Simulation summary

DFT-PBE predicts that In₄TeSeS₂ in Fmm2 (remark: doubtful: the gap is so narrow that the bands may be crossed or inverted) has a calculated lowest direct bandgap of 0.041 eV.
rigid-ion Morse (force field) gives titanium orthosilicate in Cmmm (+3% equibiaxial strain in (001)) an E_strained − E_unstrained of 20.45 meV/atom and an average in-plane stress (σxx + σyy)/2 (tensile > 0) of 10.71 GPa.
PBE+U predicts that Ni₃NaF₇ in Imma has a highest spin moment of any atom of 1.850 Bohr magnetons.
PET-MAD-S 1.6 (machine-learned potential) predicts that Nb4CN3 in Pmn21 has a mean atomic volume of 11 Å3/atom.
SCAN predicts that Zr₂CSn MAX phase (-1.5% equibiaxial strain in (0001)) has a near-Fermi-level density of states (DOS, window half-width ≈ 0.2 eV) of 0.390 states/eV per atom.
DFT-r2SCAN gives HfMgSc₂O₆ in R3̄ (under an applied pressure of 3 GPa) an a-axis lattice constant of 5.301 angstrom, a lattice parameter c of 14.59 angstrom, a density of 5.452 g cm⁻³, a mean nearest-neighbour (NN) spacing of 2.032 angstrom and an average distance from the Mg site to its 6 nearest neighbors of 2.098 angstrom.
Experiment gives unstrained SnTe (Fm-3m) a volume of 31.55 Å³/atom (diffraction). DFT-PBEsol predicts that rock salt tin(II) telluride (-1.5% equibiaxial strain in (001)) has a mean atomic volume of 30 Å3/atom.
PET-MAD-S 1.6 (machine-learned potential) gives Pd₃Ag₃Au₂ in P4mm a mean atomic volume of 16 Å3/atom.
DFT (LDA) predicts that NbWCN in P3m1 (+0.75% biaxial strain in the (0001) plane) has a near-Fermi-level density of states (DOS, window half-width ≈ 0.2 eV) of 0.157 states/eV per atom and a mean Fermi speed of 3.265 10⁵ m/s.
DFT-PBE predicts that RuTiSr₂O₆ in P4/mmm has a density of 5.693 g cm⁻³, a mean nearest-neighbour (NN) spacing of 2.120 angstrom, an a-axis lattice constant of 5.614 angstrom, a lattice parameter c of 3.889 angstrom and an average distance from the Ti site to its 6 nearest neighbors of 1.959 angstrom.
DFT-PBE gives Sn₂CuAu in R3 (-1% equibiaxial strain in (0001)) a mean atomic volume of 21 Å3/atom.
r²SCAN+rVV10 gives HfW₂NbSe₈ in Pmm2 a mean atomic volume of 22 Å3/atom.
revPBE gives WPtO₄ in P2/c a near-Fermi-level density of states (DOS, window half-width ≈ 0.4 eV) of 0.403 states/eV per atom.
DFT-PBE predicts that LuGa2AlO6 in R3 (on the lattice of ScGa2AlO6) (remark: doubtful) has a direction-averaged hole mass mh (harmonic mean) of 2.371 m_e.
PET-OMat-S (machine-learned potential) gives ordered PtGe₀.₅Si₀.₅ in Pmn2₁ (remark: without LO-TO splitting) an ω_max(Γ) of 384 1/cm.
PET-OMAD-S (machine-learned potential) gives TiWO₄ in Cmmm (remark: without LO-TO splitting) an ω_max(Γ) of 695 1/cm.
As measured, unstrained AgO (P21/c) has a density of 7.44 g/cm³ (293 K). DFT-PBE predicts that AgO in P21/c (-0.8% biaxial strain in the (001) plane) has an a-axis lattice constant of 5.633 angstrom, a cell length b of 3.725 angstrom, a lattice parameter c of 5.602 angstrom, a density of 7.246 g cm⁻³, a mean nearest-neighbour (NN) spacing of 2.076 angstrom and a minimum first-shell distance around Ag of 2.056 angstrom.
LAK gives HfZrGe2O8 in P-4m2 (remark: doubtful: it includes the strain energy of another functional's geometry) a formation enthalpy of -2.8 eV/atom.
DFT (LDA) gives GeSi4C in Imm2 (-1% uniaxial strain along [001]) a longest Ge–neighbour distance in the first coordination sphere of 2.319 angstrom and an average strain perpendicular to the loading direction of 0.302 %.
DFT-PBE predicts that a 2D slab of Ni₂MnCl₆ has a highest spin moment of any atom of 4.478 Bohr magnetons.
DFT-PBEsol gives ε-dititanium nitride a near-Fermi-level density of states (DOS, window half-width ≈ 0.2 eV) of 0.501 states/eV per atom.
PET-MAD-S 1.6 (machine-learned potential) predicts that Al₂GaScN₄ in Pm (uniaxial strain ε = +0.75% along [010]) has a mean atomic volume of 12 Å3/atom.
As measured, LiNiO2 (R-3m) has a band gap of 0.4 eV (powder). DFT-PBEsol gives lithium nickel oxide in P4̄m2 a calculated Eg of 0.0 eV.
DFT-PBE gives NiCo₃B₂ in Fmm2 (uniaxial strain ε = +1.5% along [010]) a longest Co–neighbour distance in the first coordination sphere of 2.685 angstrom and an average strain perpendicular to the loading direction of -0.493 %.
As measured, TiO2 (anatase, I41/amd) has a hole mass of 0.8 m_e. DFT (LDA) predicts that rutile (titanium dioxide) has a direction-averaged hole mass mh (harmonic mean) of 2.995 m_e.
EAM (force field) predicts that Pt5Co4Pd in P4/m has an elastic stiffness coefficient c11 of 227.1 GPa, an elastic stiffness coefficient c12 of 150.6 GPa, an elastic stiffness coefficient c13 of 206.0 GPa, an elastic stiffness coefficient c33 of 330.9 GPa and an elastic stiffness coefficient c44 of 75.01 GPa.
PET-OMat-S (machine-learned potential) predicts that ordered Hf₀.₅Zr₀.₅Zn₃ in I4mm has an elastic stiffness coefficient c44 of 62.42 GPa.
PET-OMAD-S (machine-learned potential) gives WHfO₅ in I4mm (under an applied pressure of 12 GPa) a mean atomic volume of 16 Å3/atom.
SevenNet-0 (machine-learned potential) gives ordered Ga₀.₅Al₀.₅N in R3m (remark: without LO-TO splitting) an ω_max(Γ) of 670 1/cm.
DFT-PBEsol predicts that CrMo₅N₆ in C2/m (-3% biaxial strain in (001), no Poisson relaxation) has a mean nearest-neighbour (NN) spacing of 2.069 angstrom, a minimum first-shell distance around Mo of 2.070 angstrom and a longest Mo–neighbour distance in the first coordination sphere of 2.157 angstrom.
PET-OMAD-S (machine-learned potential) gives HfIn3N4 in Pm-3m a lowest zone-center optical phonon frequency (negative if imaginary) of 89.88 1/cm.
PET-OMAD-S (machine-learned potential) predicts that ZnLiH₂ in P4/mmm has a mean atomic volume of 9 Å3/atom.